Crystal & Symmetry & Case & expt. & Method & Remark & Result \\
\hline
SiBr$_3$ & R$\bar{3}$, rhombohedral & at p = 1 GPa & - & HSE06+D3 & - & calculated E$_g$^dir 5.425 eV \\
SnHfO$_4$ & P$\bar{4}$2$_1$m, tetragonal & - & - & DD-RSH-CAM & - & calculated E$_g$^dir 5.751 eV \\
CdHgO2 & I-42d & - & CdHgO2 (C2/m): volume 15.04 Å³/atom (diffraction) & r2SCAN+rVV10 & - & atomic volume 16.8 Å³ per atom \\
MoW$_3$S$_4$O$_4$ & Pm, monoclinic & uniaxially strained by -2% along [100] & - & rVV10 & without LO-TO splitting & highest phonon wavenumber at q = 0 (without LO–TO splitting) 613 cm^-1 \\
VZr$_2$B$_4$ & Immm, orthorhombic & - & - & DFT (r2SCAN) & - & D(E) averaged from about 0.2 eV below to about 0.2 eV above E$_F$ 0.414 states/eV per atom \\
B$_7$NSb$_6$ & R3, rhombohedral & - & - & PET-OMat-S+D3(BJ) (machine-learned potential) & without LO-TO splitting & highest phonon wavenumber at q = 0 (without LO–TO splitting) 756 cm^-1 \\
MoVNbO$_8$ & Cm, monoclinic & - & - & DFT (LDA) & - & hole effective mass m$_h$* harmonically averaged over directions 2.191 m₀ \\
MoBaAsO$_6$ & P312, trigonal & - & - & vdW-DF2 & doubtful & formation energy from the elements -2.24 eV per atom \\
SrPbF4 & R-3m & on the lattice of SrCaF4 & - & hybrid DFT (HSE06) & - & calculated E$_g$ 5.68 eV \\
W$_2$NbC$_2$N & Amm2, orthorhombic & - & - & vdW-DF-cx & - & D(E) averaged from about 0.2 eV below to about 0.2 eV above E$_F$ 0.140 states/eV per atom \\
NbCd$_2$YO$_6$ & R3, rhombohedral & - & - & SevenNet-l3i5+D3(BJ) (machine-learned potential) & without LO-TO splitting & highest phonon wavenumber at q = 0 (without LO–TO splitting) 724 cm^-1 \\
PtRbO$_6$I & P312, trigonal & - & - & hybrid DFT (HSE06) & - & calculated E$_g$^dir 3.846 eV \\
Al$_2$AgAu$_2$Mg & P$\bar{3}$m1, trigonal & - & - & DFT (r2SCAN) & - & calculated density 9.564 g/cm3; nearest-neighbor distance averaged over all atoms 2.699 Å; lattice parameter a 4.504 Å; lattice parameter c 5.734 Å; average nearest-neighbor distance at the 14-coordinate Mg site 2.979 Å \\
NiSbO$_2$ & C222$_1$, orthorhombic & uniaxially strained by +3% along [100] & - & MACE-MPA-0 (machine-learned potential) & doubtful: it relaxed to a cell whose proportions differ from the given one's by over 8% & atomic volume 16.3 Å³ per atom \\
Hg$_2$Mg$_2$Se$_3$Te & P3m1, trigonal & - & - & evGW@r2SCAN & - & calculated E$_g$^dir 0.850 eV \\
ordered Ba$_{0.8}$Sr$_{0.2}$O & I4/m, tetragonal & - & - & hybrid DFT (HSE06) & doubtful: it includes the strain energy of another functional's geometry & formation energy from the elements -2.58 eV per atom \\